Calculated properties

At the LDA level, AlInSe2 (P1) (remark: doubtful: it includes the strain energy of another functional's geometry) shows an energy of mixing from InSe and AlSe in the C2/m structure of -9.960 meV/atom.
At the GGA-PBE level, the (100) face of orthorhombic PdPtGeSi (Pmn2$_1$) (7.1 Å slab) shows a work function of 4.72 eV.
According to PBE+D3(BJ), the neutral $\mathrm{P_{S}}$ defect (site 2 of 3) in monoclinic CdZnP$_2$S$_6$ (C2) (30 atoms per supercell) has a mean outward shift of the defect site's first shell of neighbours of -0.039 Å and a largest shift of a host atom of 0.126 Å.
At the SevenNet-l3i5+D3(BJ) (machine-learned potential) level, the neutral $\mathrm{In_{i}}$ defect in monoclinic ScIn$_2$AlO$_6$ (Cm) (30 atoms per supercell, pure elements as reference) shows a formation energy of 2.32 eV.
According to GGA-PBE, monoclinic In$_4$SeS$_3$ (Pm) has a lattice constant a of 4.922 Å, a lattice constant b of 4.044 Å, a lattice constant c of 10.78 Å, a density of 4.909 g/cm³, a mean distance to the nearest neighbour of 2.567 Å and a mean distance from Se to its 3 nearest neighbours of 2.681 Å.
At the SCAN level, S substituting for N (site 2 of 4) in α-Si3N4 (P31c) (1 in 16) shows a calculated widest gap near the Fermi level of 3.066 eV and a calculated gap between filled and empty levels of 0.000 eV. When undoped Si3N4 (P31c) is measured, the optical gap is 5.6 eV (powder, diffuse reflectance edge).
According to GGA-PBEsol, the (100) face of tetragonal Co$_2$Sb (P4/nmm) (7.4 Å slab) has a work function of 4.60 eV.
According to MACE-MPA-0 (machine-learned potential), orthorhombic RuAsN (Pmn2$_1$) has a volume of 12.9 Å³ per atom.
At the LDA level, M-YNbO$_4$ (remark: doubtful: it includes the strain energy of another functional's geometry) shows a formation energy of -3.53 eV per atom.
According to r2SCAN+D3(BJ), a sheet of BiSbSe2Te (R3m) (1 layer) has a formation energy of -0.20 eV per atom.
According to optB88-vdW, tetragonal Ca$_2$FeO$_3$Cl (P4/nmm) has a net magnetic moment of 0.60 μB per atom.
At the HSE06@PBE level, the (100) surface of InGaAlAs3 (Imm2) (6.2 Å film) shows a calculated smallest direct gap of 1.341 eV.
At the r²SCAN level, Cd2Zn2S3Se (Pm) shows a lattice constant a of 6.968 Å, a lattice constant b of 4.026 Å and a lattice constant c of 7.015 Å.
At the LDA level, a 2D sheet of α-SnSe (Pnma) (3L) shows a calculated smallest direct gap of 0.809 eV. In the lab, bulk SnSe (orthorhombic (GeS-type, Pnma)) shows a smallest direct gap of 1.07 eV (single crystal, 20 K, photoreflectance).
According to GGA-PBE, tetragonal SrTiO$_3$ (I4/mcm) has a volume of 12.2 Å³ per atom. As measured, it has a volume of 11.84 Å³/atom (diffraction).
According to HSE06@PBE, a sheet of InTe (P63/mmc) (1 layer) has a calculated band gap of 2.21 eV. In the lab, InTe (P63/mmc) shows a band gap of 2.1 eV (film, 1 layer, scanning tunnelling spectroscopy).